formula  symmetry  system  functional  volume [Å³ per atom]  measured
TlCl (thallium monochloride)  Fm-3m, no. 225  -  DFT (PBE)  34.5  TlCl (Pm-3m): volume 29.68 Å³/atom (diffraction)
Pt  Fm-3m  -  r2SCAN meta-GGA  15.3  volume 15.09 Å³/atom (diffraction)
PbHfO3 (lead hafnium oxide)  P4mm, no. 99  -  PBE+U  14.6  PbHfO3 (Pbam): volume 14.10 Å³/atom (100 K, diffraction)
NaBr2F  P4/mmm, no. 123  pressurized to 1.5 GPa  r2SCAN+D4  22.2  -
NaOH (caustic soda)  R3m, no. 160  -  AM05  10.1  NaOH (P21/m): volume 10.98 Å³/atom (diffraction)
Na2H2PCl  Amm2, no. 38  -  PBE+D3(BJ)  17.5  -
Sn2CSi  P3m1, no. 156  +1.2% [0001] uniaxial strain  DFT (PBEsol)  21.4  -
potassium zinc trifluoride fluoroperovskite  -  -1.6% [001] uniaxial strain  MACE-MPA-0 (machine-learned potential)  14.1  unstrained KZnF3 (Pm-3m): volume 13.29 Å³/atom (diffraction)
alpha-germanium(II) telluride  -  -  DFT (PBEsol)  26.0  GeTe (Fm-3m): volume 26.81 Å³/atom (diffraction)
NdZnSbO  P4/nmm, no. 129  biaxially strained by -0.75% in the (001) plane  MACE-MPA-0 (machine-learned potential)  20.9  -
cinnabar mercury(II) telluride  -  -  DFT-LDA  28.6  HgTe (F-43m): volume 33.70 Å³/atom (diffraction)
PdNi9Al2  P4/mmm, no. 123  biaxially strained by -1% in the (001) plane  PET-OMat-S (machine-learned potential)  11.4  -
NbSiC2  P3m1, no. 156  -  PET-OMat-S (machine-learned potential)  12.4  -
KMnS2  C2/c, no. 15  +1.6% [100] uniaxial strain  DFT (PBE)  25.1  -
Lu (lutecium)  P6_3/mmc, no. 194  -  PET-OMat-S (machine-learned potential)  29.5  volume 29.50 Å³/atom (diffraction)
GeSiO4  C2, no. 5  biaxially strained by -0.75% in the (001) plane  PET-MAD-S 1.6 (machine-learned potential)  15.2  -